Computed values

DFT-PBE gives Al₂PAs [C2] a directionally averaged hole effective mass (harmonic mean) of 0.287 m_e, a Hill-averaged shear modulus GH of 43.27 GPa, a polycrystalline Young's modulus (Hill) of 108.8 GPa, a Hill-averaged Poisson ratio of 0.257 and a HV (empirical estimate) of 6.534 GPa. rev-vdW-DF2 gives TaWS₄ [P6̄m2] a lowest zone-center optical phonon frequency (negative if imaginary) of 19.96 cm⁻¹. revPBE predicts that TiNbC₂ [P4/mmm] (4.5 GPa) has a density of states N(E) averaged over approximately EF ± 0.2 eV of 0.322 states/eV per atom and a Fermi-surface average of vF of 6.255 10⁵ m/s. DFT-PBE predicts that NbMnGe [P-62m] has a theoretical VBM–CBM gap of 0.00 eV. DFT-PBE predicts that LaAlO₃ [I4/mcm] has an average volume per atom of 11.1 Å^3/atom. As measured, LaAlO3 (Pm-3m) has a volume of 11.11 Å³/atom (diffraction). PW91 predicts that Rb2PdAgF6 [I4/mmm] has an average volume per atom of 17.2 Å^3/atom. DFT-PBE gives CdHgS₂ [P4̄m2] a Hill-averaged shear modulus GH of 16.57 GPa, a polycrystalline Young's modulus (Hill) of 44.93 GPa, an elastic tensor component C11 of 80.06 GPa, an elastic tensor component C12 of 30.13 GPa and an elastic tensor component C13 of 45.63 GPa. PET-OMAD-S (machine-learned potential) gives CdZn₅O₆ [Pmm2] (+2.4% biaxial strain parallel to (001)) a strain-induced change in total energy of 3.535 meV/atom and an avg. in-plane stress (+ = tension) of 1.897 GPa. MS2 predicts that TiSi3O8 [C2] has a theoretical direct band gap of 4.935 eV. r2SCAN+D3(BJ) predicts that SnF₄ [I4/mmm] (-1.6% biaxial strain parallel to (001)) (remark: doubtful) has a directionally averaged hole effective mass (harmonic mean) of 2.926 m_e. PET-OMAD-S (machine-learned potential) gives YSc₂In₂N₅ [R3̄m] (+1.6% biaxial strain parallel to (0001)) an average volume per atom of 12.6 Å^3/atom. DFT-r2SCAN predicts that Ag2MnV2F14 [C2/m] has a magnetic moment per atom of 0.37 Bohr magnetons per atom. DFT-PBE predicts that Pt₂GeSi [Pmma] (-1.5% biaxial strain parallel to (001)) has a first-shell Ge bond distance (max.) of 2.593 Å and an ε⊥ (normal to the (001) plane) of 1.222 %. DFT (LDA) gives CoNiGe4 [R-3m] a density of states N(E) averaged over approximately EF ± 0.2 eV of 0.316 states/eV per atom, a Hill-averaged shear modulus GH of 46.44 GPa, a polycrystalline Young's modulus (Hill) of 124.9 GPa, an elastic tensor component C11 of 198.5 GPa, an elastic tensor component C12 of 103.6 GPa and an elastic tensor component C13 of 101.0 GPa. PET-OMat-S (machine-learned potential) predicts that Na₂LiAg₂F₅ [Imm2] (9 GPa) has an average volume per atom of 11.8 Å^3/atom. PET-MAD-S 1.6 (machine-learned potential) predicts that Ag₅CuIn₂ [Pm] has a Hill-averaged shear modulus GH of 27.19 GPa and a polycrystalline Young's modulus (Hill) of 73.55 GPa.